Co(H2PO4)2·2H2O (P21/c): theory against experiment

Volume
- calculated, r2SCAN+U+rVV10: 8.76 Å³/atom
- experiment: 9.09 Å³/atom (diffraction)